Calculated properties

Compound; Symmetry; Case; Functional; Result; measured
Cu₃Pt; Cmmm; -; LDA; formation energy -0.11 eV per atom; Cu3Pt (Pm-3m): formation enthalpy = -43.19 kJ/mol (powder, direct synthesis calorimetry)
Pb₃Se₂Sn₂Te₃; R3m; ε = -2.4% along [11̄00], all other strain components zero; r2SCAN; "mean distance to the nearest neighbour 3.076 Å; shortest distance from Se to its first shell of neighbours 2.967 Å; longest distance from Se to its first shell of neighbours 3.118 Å"; -
high-temperature Ge₃Ru₂; -; -1.5% (001) biaxial strain; PBEsol; volume 14.8 Å³ per atom; unstrained Ge3Ru2 (P-4c2): volume = 14.76 Å³/atom (diffraction)
PtTe; R-3m; +2.4% uniaxial strain along [1-100]; r2SCAN+D3(BJ); lowest optical phonon at the zone centre (negative if imaginary) 86.86 cm⁻¹; -
Fe₉Ge; C2/m; P = 5 GPa; r2SCAN; "density of states within about 0.2 eV of the Fermi level 0.412 states/eV per atom; spin polarisation near the Fermi level -10.22 %; largest spin moment on one atom 2.689 μB"; -
AuIn₂Ti; P4/mmm; -3.6% [001] uniaxial strain; WC; "density of states within about 0.2 eV of the Fermi level 0.538 states/eV per atom; mean Fermi velocity 4.230 10⁵ m/s"; -
CsCl2; I4/mmm; -; r2SCANh; calculated smallest direct gap 3.298 eV; -
Ag₂ClCs₃; P4/mmm; -; SCAN0; calculated smallest direct gap 2.064 eV; -